Crystal  Symmetry  Functional  Volume [A^3/atom]  observed
alpha-AgSbS2  C2/c  r²SCAN  24.2  volume 23.17 Å³/atom (diffraction)
Hf4W2SiGeO16  P-4m2  PET-OMat-S (machine-learned potential)  12.4  -